Computed values

When Ir₂Ga (C2/m) is calculated with r²SCAN, the shear modulus is 120 GPa, the Young's modulus is 316 GPa, the Poisson ratio is 0.31, the density is 17.7 g/cm³, the hydrostatic bulk modulus is 279 GPa and the universal anisotropy index is 0.29. In experiments on BaCa(CO3)2 (P21/m), the density is 3.7 g/cm³ (barytocalcite) and the bulk modulus is 57 GPa (barytocalcite, monoclinic, single crystal, 300 K, high-pressure single-crystal and powder XRD). We ran r²SCAN on BaCa(CO₃)₂ (P2₁/m) and found that its shear modulus is 29.8 GPa, its Young's modulus is 77.2 GPa, its Poisson ratio is 0.30, its density is 3.70 g/cm³, its hydrostatic bulk modulus is 60.5 GPa and its universal anisotropy index is 1.3. When Zn₂AlAsO₆ (C2/c) is calculated with r²SCAN, the shear modulus is 69.4 GPa, the Young's modulus is 185 GPa, the Poisson ratio is 0.33, the density is 5.39 g/cm³, the hydrostatic bulk modulus is 179 GPa and the universal anisotropy index is 1.5. When Na₅Zr₂F₁₃ (C2/m) is calculated with r²SCAN, the shear modulus is 23.5 GPa, the Young's modulus is 61.2 GPa, the Poisson ratio is 0.30, the density is 3.42 g/cm³, the hydrostatic bulk modulus is 51.2 GPa and the universal anisotropy index is 0.79. We ran r²SCAN on RbSm(CO₃)₂ (C2/c) and found that its shear modulus is 24.6 GPa, its Young's modulus is 64.9 GPa, its Poisson ratio is 0.32, its density is 4.19 g/cm³, its hydrostatic bulk modulus is 54.5 GPa and its universal anisotropy index is 4.7. We ran r²SCAN on Sc3AgAu (Cmcm) and found that its shear modulus is 35.7 GPa, its Young's modulus is 94.1 GPa, its Poisson ratio is 0.32, its density is 7.06 g/cm³, its hydrostatic bulk modulus is 86.1 GPa and its universal anisotropy index is 0.57. When Mn₂CrTe₆ (P3̄1m) is calculated with r2SCAN+rVV10, the shear modulus is 13.9 GPa, the Young's modulus is 36.8 GPa, the Poisson ratio is 0.33, the density is 6.48 g/cm³, the hydrostatic bulk modulus is 33.5 GPa and the universal anisotropy index is 2.5. We ran r²SCAN on TiAuB (Cmcm) and found that its shear modulus is 114 GPa, its Young's modulus is 288 GPa, its Poisson ratio is 0.26, its density is 11.2 g/cm³, its hydrostatic bulk modulus is 198 GPa and its universal anisotropy index is 0.91. When Mg₄Ir₃Zn (I4/mmm) is calculated with r²SCAN, the shear modulus is 64.6 GPa, the Young's modulus is 166 GPa, the Poisson ratio is 0.29, the density is 10.2 g/cm³, the hydrostatic bulk modulus is 130 GPa and the universal anisotropy index is 1.6. We ran r²SCAN on Y₄MgPdZn₂ (R3̄m) and found that its shear modulus is 29.5 GPa, its Young's modulus is 76.7 GPa, its Poisson ratio is 0.30, its density is 5.49 g/cm³, its hydrostatic bulk modulus is 64.0 GPa and its universal anisotropy index is 0.40. When CaGe(PO₄)₂ (C2/c) is calculated with r²SCAN, the shear modulus is 61.9 GPa, the Young's modulus is 152 GPa, the Poisson ratio is 0.23, the density is 3.63 g/cm³, the hydrostatic bulk modulus is 82.1 GPa and the universal anisotropy index is 0.73. When La₃AgAu₂ (P4/mmm) is calculated with r²SCAN, the shear modulus is 18.7 GPa, the Young's modulus is 51.1 GPa, the Poisson ratio is 0.37, the density is 9.36 g/cm³, the hydrostatic bulk modulus is 65.2 GPa and the universal anisotropy index is 0.06. When Ag₃TaS₄ (P4̄3m) is calculated with r2SCAN+rVV10, the shear modulus is 10.6 GPa, the Young's modulus is 28.1 GPa, the Poisson ratio is 0.32, the density is 4.83 g/cm³, the hydrostatic bulk modulus is 25.9 GPa and the universal anisotropy index is 2.5. When PdSe2 (distorted pyrite-type orthorhombic, Pbca) is measured, the density is 6.77 g/cm³. When verbeekite (PdSe₂) is calculated with r²SCAN, the shear modulus is 31.5 GPa, the Young's modulus is 78.9 GPa, the Poisson ratio is 0.25, the density is 6.96 g/cm³, the hydrostatic bulk modulus is 48.8 GPa and the universal anisotropy index is 1.6. When TiRhGa (P6₃/mmc) is calculated with r²SCAN, the shear modulus is 58.9 GPa, the Young's modulus is 159 GPa, the Poisson ratio is 0.35, the density is 8.40 g/cm³, the hydrostatic bulk modulus is 175 GPa and the universal anisotropy index is 1.4. When Ni₅GaSi (P4/mmm) is calculated with r²SCAN, the shear modulus is 72.2 GPa, the Young's modulus is 193 GPa, the Poisson ratio is 0.34, the density is 8.06 g/cm³, the hydrostatic bulk modulus is 197 GPa and the universal anisotropy index is 1.8.